First-principles data

Formula & Symmetry & Method & Result & experimental value \\
\hline
InPtY & P-62m & r2SCAN meta-GGA & r2SCAN full-QHA average linear CTE at 300 K 12.6 ppm/°C; fraction of the positive contribution to thermal expansion canceled by modes with negative Grüneisen parameters at 300 K (r2SCAN) 1 % & - \\
orthorhombic NaBF4 & - & r2SCAN, fully quasi-harmonic & r2SCAN full-QHA average linear CTE at 300 K 84.8 ppm/°C & linear thermal expansion coefficient 84.3 10⁻⁶/K (293 to 513 K, synchrotron powder XRD) \\